## Li₃YIn₄ [R-3m, no. 166]
r²SCAN+rVV10 results
B0: 43 GPa

## GeVO4 [I41md]
r²SCAN+U results
B0: 259 GPa

## LaCuTe₂ [P3m1, no. 156]
DFT (r2SCAN) results
B0: 48 GPa

## Al4Cr2O9 [P-3c1]
r²SCAN+U results
B0: 249 GPa

## GaAlSbAs [R3m, no. 160]
r²SCAN+rVV10 results
B0: 63 GPa

## Ti₃ON [Pm, no. 6]
DFT (r2SCAN) results
B0: 175 GPa

## CsCl-type YbCd
DFT (r2SCAN) results
B0: 44 GPa

## Sc3ZnGa3 [Cmcm]
DFT (r2SCAN) results
B0: 86 GPa

## SrPd₃O₄ [Pm-3n, no. 223]
DFT (r2SCAN) results
B0: 174 GPa

## arsenic tritelluride [P2₁/c, no. 14]
r²SCAN+rVV10 results
B0: 20 GPa
expt.: As2Te3 (C2/m): bulk modulus = 24 GPa (powder, high-pressure X-ray diffraction)

## Sr₃InP₃ [Pnma, no. 62]
r²SCAN+rVV10 results
B0: 46 GPa

## CaSn₄Te₅ [Immm, no. 71]
r²SCAN+rVV10 results
B0: 46 GPa

## Fe₆RhGe [P4/mmm, no. 123]
DFT (r2SCAN) results
B0: 161 GPa

## BaIn [Cmcm, no. 63]
r²SCAN+rVV10 results
B0: 26 GPa

## SrCa₂AlN₃ [P2₁/c, no. 14]
DFT (r2SCAN) results
B0: 101 GPa

## Pt₃Ag₄ [R-3m, no. 166]
DFT (r2SCAN) results
B0: 169 GPa

## Ti5Al3C [P63/mcm]
DFT-PBEsol results
B0: 119 GPa

## protactinium nitride [Fm-3m, no. 225]
DFT (r2SCAN) results
B0: 234 GPa

## walstromite (BaCa₂Si₃O₉)
r²SCAN+rVV10 results
B0: 91 GPa

## Sr₂ZnSi₃ [Fmmm, no. 69]
DFT (r2SCAN) results
B0: 62 GPa

## layered Li2MnO3 [C2/m]
r²SCAN+rVV10 results
B0: 131 GPa

## β-bismuth(III) oxide
DFT (r2SCAN) results
B0: 35 GPa
expt.: bulk modulus = 38 GPa (powder, synchrotron X-ray diffraction in a diamond anvil cell)

## CsSm₂CuS₄ [Cmcm, no. 63]
r²SCAN+rVV10 results
B0: 59 GPa

## GdRu₂Al₁₀ [Cmcm, no. 63]
DFT (r2SCAN) results
B0: 123 GPa